We ran PBEsol on MgScS2I (space group I-4m2) (on the lattice of MgScSe2I) (remark: without LO-TO splitting) and found that its maximum zone-center phonon frequency (no LO-TO splitting) is 299 1/cm. When SnSi2 (space group Imm2) (on the lattice of GeSi2) is calculated with PBEsol (remark: without LO-TO splitting), the maximum zone-center phonon frequency (no LO-TO splitting) is 563 1/cm. When PtS2 (space group P-3m1) (+1.6% biaxial strain in the (0001) plane) is calculated with r2SCAN+D3(BJ)-ATM (remark: doubtful: it relaxed to a cell whose proportions differ from the given one's by over 8%; without LO-TO splitting), the maximum zone-center phonon frequency (no LO-TO splitting) is 337 1/cm. When PtS2 (P-3m1) is measured, the highest zone-centre phonon is 343 cm⁻¹ (film, Raman). We ran PET-OMAD-S (machine-learned potential) on CdHgSeTe (space group P3m1) (remark: without LO-TO splitting) and found that its maximum zone-center phonon frequency (no LO-TO splitting) is 160 1/cm.